Computed values

CoScC [P4_2/mmc, #131] (↑↓↑↓ spin stacking of (110) planes) was studied in r2SCAN-L (remark: doubtful: it includes the strain energy of another functional's geometry), where its ΔE vs. the FM-initialized calculation equals -10.41 meV per Co atom.

Within HSE, AlYO2S [P4mm, #99] (ε_biax = -3.6% in the (001) plane) is found to have a volume of 13.8 A^3/atom.

Within HSE, Nb2Ti2CN [P3m1, #156] (remark: doubtful: it includes the strain energy of another functional's geometry) is found to have a formation energy of -0.97 eV/atom.

Within DFT-LDA, Nb3S2Te4 [P3m1, #156] is found to have a calculated band gap Eg of 0.00 eV.

NbCs3O2S2 [Imm2, #44] was studied in vdW-DF3-opt1, where its electron effective mass equals 0.60 m_e.

Ni3Fe4 [I4/mmm, #139] (-3.6% [001] uniaxial strain) was studied in GGA-PBEsol, where its calculated band gap Eg equals 0.00 eV.

Within HSE06+D3, C6H2Br2N2O [P2_12_12_1, #19] (at a pressure of 2 GPa) is found to have a distance from C to its farthest first-shell neighbor of 1.428 angstrom and a volumetric strain of -13.06 %.

BiPd2Cu6Sb [P-6m2, #187] (lattice fixed to that of Cu6In2BiSb) was studied in GGA-PBEsol (remark: doubtful: the k-mesh, or the interpolation on it, may be too coarse), where its average DOS within approximately ±0.2 eV of the Fermi level equals 0.368 states/eV per atom.

Mg3La3RuPd2 [P-62m] was studied in r²SCAN, where its average DOS within approximately ±0.2 eV of the Fermi level equals 0.664 states/eV per atom.

Within rev-vdW-DF2, AuSbS2 [Pnma, #62] is found to have a calculated lowest direct band-gap energy E_dir of 0.720 eV.

Within rev-vdW-DF2, Ge3C2 [I-4m2, #119] (at a pressure of 4 GPa) is found to have a volume of 13.8 A^3/atom.

Within PET-MAD-S 1.6 (machine-learned potential), CaLa3Pt2Si2 [P1] is found to have a speed of sound (shear waves, polycrystal) of 1.681 km/s and an elastic Debye temperature θD of 191.8 K.

SrLi2GeSe4 [I-42m, #121] was studied in GAM, where its median optical excitation energy equals 5.435 eV.

Within rVV10, C8O4Se2 [Pca2_1, #29] is found to have an electron effective mass of 2.54 m_e.

Within PET-OMAD-S (machine-learned potential), AlGa5As4Sb2 [P3m1, #156] is found to have a volume of 24.6 A^3/atom.

Measurements on MnTe (NiAs type, P63/mmc) find a band gap of 1.3 eV (bulk crystal). Within GGA-PBEsol, MnTe [R-3m, #166] is found to have a calculated band gap Eg of 0.00 eV.

Within r2SCAN+rVV10, AlB5N4P2 [P-6m2, #187] is found to have an electron effective mass of 0.39 m_e.

Within r²SCAN, RhFe3Hf4 [P4/mmm, #123] is found to have a formation energy of -0.34 eV/atom.

Within r²SCAN, B3 BeSe (ε_biax = -2% in the (111) plane) is found to have a directionally averaged hole effective mass (harmonic mean) of 0.366 m_e, an E_strain of 8.916 meV per atom and an average in-plane stress (σxx + σyy)/2 (tensile > 0) of -4.213 GPa.

Within GGA-PBEsol, AlZn3ScO6 [R3m, #160] is found to have a directionally averaged hole effective mass (harmonic mean) of 1.075 m_e.

Hf2TiCrN4 [Pmm2] (-0.8% biaxial strain in the (100) plane) was studied in GGA-PBEsol, where its average DOS within approximately ±0.2 eV of the Fermi level equals 0.392 states/eV per atom, its degree of spin polarisation around EF equals 4.43 %, its largest atomic spin magnetic moment equals 2.050 Bohr magnetons, its E_strain equals 2.619 meV per atom and its average in-plane stress (σxx + σyy)/2 (tensile > 0) equals -4.579 GPa.

Within r²SCAN, Ti2HfSiO8 [Pmmn, #59] is found to have a volume of 10.2 A^3/atom.

Within GGA-PBEsol, Al4InPt5 [P4/mmm, #123] is found to have a formation energy of -0.85 eV/atom.

Au8Zn2In [C2/m] was studied in vdW-DF3-opt2 (remark: doubtful: it includes the strain energy of another functional's geometry), where its formation energy equals -0.13 eV/atom.

Within HSE, Ni3CrTe4 [R3m, #160] (↑↑ spin arrangement) is found to have a calculated band gap Eg of 0.00 eV.

C9H9ClO3 [P2_1, #4] (at a pressure of 0.5 GPa) was studied in MS0, where its calculated lowest direct band-gap energy E_dir equals 3.439 eV.

Within HSE, HfLa3N2 [I4/mmm, #139] is found to have an average DOS within approximately ±0.2 eV of the Fermi level of 0.645 states/eV per atom.

Experimentally, ZnSb2O6 (P42/mnm) at ambient pressure has a band gap of 3.35 eV (powder, UV-vis diffuse reflectance). ZnSb2O6 [C2/m] (at 20 GPa) was studied in M05, where its calculated lowest direct band-gap energy E_dir equals 4.185 eV.

VGe2 [P6_222, #180] was studied in HSE, where its average DOS within approximately ±0.2 eV of the Fermi level equals 0.434 states/eV per atom and its E − E(MoSi2-type) equals -51.52 meV per atom.

VTi3C2P2 [P-3m1, #164] (+3.6% strain along [0001], no Poisson relaxation) was studied in HSE, where its calculated band gap Eg equals 0.00 eV.

Within GGA-PBEsol, Al3Ga3In2As8 [P3m1, #156] (ε_biax = -0.8% in the (10-10) plane) is found to have a volume of 23.9 A^3/atom.

Within r²SCAN, Nb2CN [P-3m1, #164] (ε_biax = -0.75% in the (10-10) plane) is found to have an average DOS within approximately ±0.4 eV of the Fermi level of 0.372 states/eV per atom, an E_strain of 2.674 meV per atom and an average in-plane stress (σxx + σyy)/2 (tensile > 0) of -5.070 GPa.